Calculated properties

According to PET-OMat-S (machine-learned potential), monoclinic NiCu$_4$Al$_5$ [C2/m, No. 12] has a shear modulus (Hill average) of 64.45 GPa and a Young's modulus (Hill average) of 163.5 GPa. According to GFN1-xTB (tight binding), Ga4SbP3As2 [Cm] (+2% biaxial strain in the (001) plane, other dimensions held) has an energy relative to the unstrained cell of 6.851 meV/atom and a mean in-plane stress, positive in tension of 2.204 GPa. According to r²SCAN, monoclinic GeSiO$_4$ [P2$_1$, No. 4] has a theoretical band gap of 4.93 eV. According to GGA-PBEsol, trigonal MnZnO$_2$ [P3m1, No. 156] (+1.6% [1$\bar{1}$00] uniaxial strain) (remark: not the ground state) has a lattice constant a of 3.334 Å, a lattice constant c of 10.56 Å, a density of 5.034 g/cm³, a mean distance to the nearest neighbour of 2.007 Å, a shortest distance from O to its first shell of neighbours of 1.987 Å and a longest distance from O to its first shell of neighbours of 2.049 Å. At the SevenNet-l3i5 (machine-learned potential) level, Nb3Sn [Pm-3m] (-1% biaxial strain in the (111) plane) shows an energy relative to the unstrained cell of 1.110 meV/atom and a mean in-plane stress, positive in tension of -0.955 GPa. At the GGA-PBE level, 1H-CaAlSi [P-6m2] (+1% biaxial strain in the (0001) plane) shows a lowest optical phonon at the zone centre (negative if imaginary) of 107.1 cm⁻¹. According to GGA-PBE, GeP3 [R-3m] (at 2 GPa) has a density of states within about 0.2 eV of the Fermi level of 0.212 states/eV per atom. At the GGA-PBE level, monoclinic ZnWO$_4$ [P2/c, No. 13] shows a volume of 11.4 Å³ per atom. In the lab, ZnWO4 (P2/c) shows a volume of 11.07 Å³/atom (293 K, diffraction). At the rev-vdW-DF2 level, tetragonal CdPbO$_2$ [P4mm, No. 99] (remark: doubtful) shows a mean electron mass of 0.70 electron masses. At the GGA-PBE level, a two-dimensional structure of Hf$_2$S$_2$SeTe (isotropic in-plane strain of -2.4%) (remark: doubtful) shows a work function of 4.96 eV. At the GGA-PBE level, orthorhombic Ti$_2$NiSi$_3$ [C222, No. 21] shows an energy of formation of -0.42 eV per atom. At the GGA-PBEsol level, a sheet of C (-1.5% biaxial strain in its plane) shows a mean distance to the nearest neighbour of 1.399 Å, a height between the outermost atoms of 0.000 Å, a shortest distance from C to its first shell of neighbours of 1.399 Å and a longest distance from C to its first shell of neighbours of 1.399 Å. According to r²SCAN, LiCuCl2 [R-3m] (at 3 GPa) has a change in volume of -5.434 %. According to GGA-PBE, SrPbSn2O6 [Pmn21] (on the lattice of SrPbRu2O6) has a mean distance to the nearest neighbour of 2.108 Å and a mean distance from the Sn site to its 6 nearest neighbours of 2.030 Å. At the GGA-PBEsol level, orthorhombic W$_2$GeSi$_3$ [Cmmm, No. 65] shows a lattice constant a of 4.568 Å, a lattice constant b of 7.905 Å, a lattice constant c of 9.138 Å, a density of 10.56 g/cm³, a mean distance to the nearest neighbour of 2.603 Å and a shortest distance from Si to its first shell of neighbours of 2.588 Å. At the r²SCAN level, monoclinic NaLi$_2$Bi$_3$S$_6$ [C2/m, No. 12] (remark: without LO-TO splitting) shows a top optical phonon of 263 cm⁻¹. According to LDA, rhombohedral K$_2$CaC$_2$O$_6$ [R$\bar{3}$m, No. 166] (under biaxial strain of +3% in the (0001) plane, other dimensions fixed) has a mean electron mass of 1.05 electron masses. At the LDA level, hexagonal SiGe [P6$_3$/mmc, No. 194] shows a density of states within about 0.2 eV of the Fermi level of 0.356 states/eV per atom, a mean Fermi velocity of 11.26 10⁵ m/s, a shear modulus (Hill average) of 32.46 GPa, a Young's modulus (Hill average) of 86.33 GPa, an energy relative to the Pm structure of 321.0 meV/atom and a Poisson's ratio (Hill average) of 0.330. At the HSE level, a two-dimensional structure of GeSSe (isotropic in-plane strain of +1.5%) (remark: doubtful) shows an ionization potential of 6.62 eV. At the GGA-PBE level, SrAlGeH [P3m1] shows a shear modulus (Hill average) of 38.06 GPa, a Young's modulus (Hill average) of 90.06 GPa, an elastic constant C11 of 128.0 GPa, an elastic constant C12 of 32.70 GPa and an elastic constant C13 of 18.14 GPa. According to SevenNet-l3i5 (machine-learned potential), cubic K$_2$TaSbO$_6$ [Fm$\bar{3}$m, No. 225] has a shear modulus (Hill average) of 112.1 GPa, a Young's modulus (Hill average) of 277.6 GPa, a Poisson's ratio (Hill average) of 0.238, a longitudinal speed of sound in a polycrystal of 7.309 km/s, a transverse speed of sound in a polycrystal of 4.286 km/s and an elastic Debye temperature of 602.0 K. According to r²SCAN, Cu2Sb-type Fe$_2$As ((001) plane strained biaxially by +1.5%) has a density of states within about 0.2 eV of the Fermi level of 0.676 states/eV per atom, a spin polarisation near the Fermi level of -35.09 % and a largest spin moment on one atom of 2.923 μB. Experimentally, unstrained Fe2As (P4/nmm) has an ordered moment of 1.28 μB (for Fe, 290 K, Fe I site). According to GGA-PBEsol, TaNb3As2Sb2 [Pmm2] has a lowest optical phonon at the zone centre (negative if imaginary) of 56.48 cm⁻¹. According to vdW-DF, orthorhombic CaF$_2$ has a volume of 13.2 Å³ per atom. Experimentally, CaF2 (Fm-3m) has a volume of 13.50 Å³/atom (100 K, diffraction). According to MACE-MPA-0 (machine-learned potential), rhombohedral Mo$_2$N [R$\bar{3}$m, No. 166] (-0.75% [0001] uniaxial strain) has a volume of 11.8 Å³ per atom. When unstrained Mo2N (I41/amd) is measured, the volume is 11.76 Å³/atom (diffraction). According to GGA-PBEsol, BeZnS2 [P3m1] has an elastic constant C13 of 45.95 GPa, an elastic constant C33 of 191.0 GPa, an elastic constant C44 of 37.87 GPa, a Poisson's ratio (Hill average) of 0.279, a longitudinal speed of sound in a polycrystal of 6.477 km/s and a transverse speed of sound in a polycrystal of 3.589 km/s. At the PBE+D3(BJ) level, trigonal VSnS$_4$ [P$\bar{3}$m1, No. 164] shows a density of 4.195 g/cm³, a mean distance to the nearest neighbour of 2.471 Å, a lattice constant a of 3.476 Å, a lattice constant c of 11.27 Å and a mean distance from the V site to its 6 nearest neighbours of 2.408 Å. At the GGA-PBE level, orthorhombic NaGe$_2$N$_3$ [Cmc2$_1$, No. 36] (-1.5% [010] uniaxial strain) shows a volume of 12.5 Å³ per atom. At the r²SCAN level, hexagonal Mo$_2$NbN$_3$ [P$\bar{6}$, No. 174] (+1.5% [0001] uniaxial strain) shows a mean transverse strain of -0.424 %. According to TASK, rhombohedral InGaO$_3$ [R$\bar{3}$, No. 148] has a theoretical band gap of 3.35 eV. Experiment gives InGaO3 (β-Ga2O3 type, C2/m) a band gap of 3.3 eV (approximate). At the GGA-PBEsol level, AgCl [P63mc] shows a bulk modulus of 39 GPa. As measured, AgCl (Fm-3m) has a bulk modulus of 44 GPa (adiabatic). At the GGA-PBE level, rhombohedral Sc$_5$Al$_2$N$_7$ [R$\bar{3}$m, No. 166] shows a lattice constant a of 3.114 Å, a lattice constant c of 53.34 Å, a density of 4.190 g/cm³, a mean distance to the nearest neighbour of 2.193 Å, a shortest distance from N to its first shell of neighbours of 2.121 Å and a longest distance from N to its first shell of neighbours of 2.231 Å.